Calculated properties

Within PET-MAD-S 1.6 (machine-learned potential), YBi3O4Se2 (Amm2, #38) (+0.5% equibiaxial strain in (001)) is found to have a volume per atom of 19 Å³ per atom. Experimentally, ZnGeN2 (Pna21) has a volume of 11.40 Å³/atom (diffraction). chalcopyrite zinc germanium nitride was studied in PET-MAD-S 1.6 (machine-learned potential), where its volume per atom equals 11 Å³ per atom. Within GFN1-xTB (tight binding), AlB3N4 (P-43m) (at 4 GPa) is found to have a volume per atom of 7 Å³ per atom. Within r2SCAN+SOC, CaIrSn (P4/nmm) (at 1.5 GPa) is found to have a volume per atom of 23 Å³ per atom. Within DFT-LDA, V6RhSi (Pm-3, #200) is found to have a volume per atom of 13 Å³ per atom. Measurements on BaZrO3 (Pm-3m) find a volume of 14.73 Å³/atom (diffraction). barium zirconate (R-3, #148) was studied in DFT (PBEsol), where its volume per atom equals 16 Å³ per atom. Within r2SCAN-L, ordered Ga0.25In0.75P0.25As0.75 (Pmm2, #25) is found to have a volume per atom of 26 Å³ per atom. Within HSE06 hybrid DFT, MgCdZnO3 (P21/m, #11) is found to have a volume per atom of 11 Å³ per atom. CrRh4 (I4/mmm, #139) was studied in MACE-MPA-0 (machine-learned potential), where its volume per atom equals 14 Å³ per atom. Experiment gives NO2 (Im-3) at ambient pressure a volume of 12.94 Å³/atom (100 K, diffraction). Within PET-MAD-S 1.6+D3(BJ) (machine-learned potential), nitrogen dioxide (Im-3, #204) (under 1 GPa pressure) is found to have a volume per atom of 12 Å³ per atom. Within r2SCAN meta-GGA, TiWCu (P4/nmm) (+1.2% biaxial strain in the (110) plane) is found to have a volume per atom of 15 Å³ per atom. Ni2ZnGe (Fm-3m, #225) was studied in rSCAN, where its volume per atom equals 12 Å³ per atom. ordered In0.5Al0.5Sn (P4/mmm, #123) was studied in r2SCAN meta-GGA, where its volume per atom equals 25 Å³ per atom. In experiments on NbRh3 (Pm-3m), the volume is 14.43 Å³/atom (diffraction). Within DFT (PBEsol), L12 NbRh3 is found to have a volume per atom of 14 Å³ per atom. Experiment gives unstrained HfO2 (P21/c) a volume of 11.53 Å³/atom (diffraction). Within r2SCAN meta-GGA, tetragonal hafnium oxide (uniaxially strained by +3% along [001]) is found to have a volume per atom of 11 Å³ per atom. As measured, unstrained SnO2 (P42/mnm) has a volume of 11.92 Å³/atom (diffraction). rutile SnO2 (P42/mnm) (-1% biaxial strain in the (100) plane) was studied in SevenNet-l3i5 (machine-learned potential), where its volume per atom equals 13 Å³ per atom. In the lab, NaS (R-3m) shows a volume of 26.23 Å³/atom (diffraction). Within DFT-LDA, NaS (P-6m2) is found to have a volume per atom of 21 Å³ per atom. Within mBEEF, TiNb2VN4 (Pmm2, #25) is found to have a volume per atom of 10 Å³ per atom. Ta3VMo2 (P4/mmm, #123) was studied in MACE-MPA-0 (machine-learned potential), where its volume per atom equals 17 Å³ per atom. BaLaCuO4 (I4mm, #107) was studied in HSE06 hybrid DFT (remark: doubtful: it relaxed to a cell whose proportions differ from the given one's by over 8%), where its volume per atom equals 14 Å³ per atom. Within PET-OMAD-S (machine-learned potential), Ca2Cu2NAs (P-6m2, #187) is found to have a volume per atom of 16 Å³ per atom. Within r2SCAN meta-GGA, ordered BeSiP1.5Sb0.5 (C2, #5) is found to have a volume per atom of 18 Å³ per atom. Within r2SCAN+rVV10, LiNiBr4 (I-4, #82) (remark: not the ground state; doubtful: it relaxed to a cell whose proportions differ from the given one's by over 8%) is found to have a volume per atom of 28 Å³ per atom. HfRuIr6 (P4/mmm, #123) was studied in vdW-DF, where its volume per atom equals 16 Å³ per atom. In the lab, CuI (F-43m) at ambient pressure shows a volume of 29.08 Å³/atom (diffraction). γ-copper(I) iodide (F-43m, #216) (under 2 GPa pressure) was studied in GFN1-xTB (tight binding), where its volume per atom equals 29 Å³ per atom. Within DFT-LDA, MgScNS (P4/mmm, #123) is found to have a volume per atom of 14 Å³ per atom. CsNaCdS2 (I-4m2, #119) was studied in PBEsol+D3, where its volume per atom equals 27 Å³ per atom. Within r2SCAN meta-GGA, ordered CuGa0.5Al0.5Te2 (I-4, #82) is found to have a volume per atom of 27 Å³ per atom. Within SevenNet-0 (machine-learned potential), YRhAgZn (F-43m, #216) is found to have a volume per atom of 19 Å³ per atom. Within DFT-LDA, K2NiF4-type Rb2ZnF4 (I4/mmm) is found to have a volume per atom of 16 Å³ per atom. SrHOI (P63mc, #186) (-3% equibiaxial strain in (0001)) was studied in r2SCAN meta-GGA, where its volume per atom equals 22 Å³ per atom. Zr4FeNi (P4/mmm) was studied in DFT (PBEsol), where its volume per atom equals 18 Å³ per atom.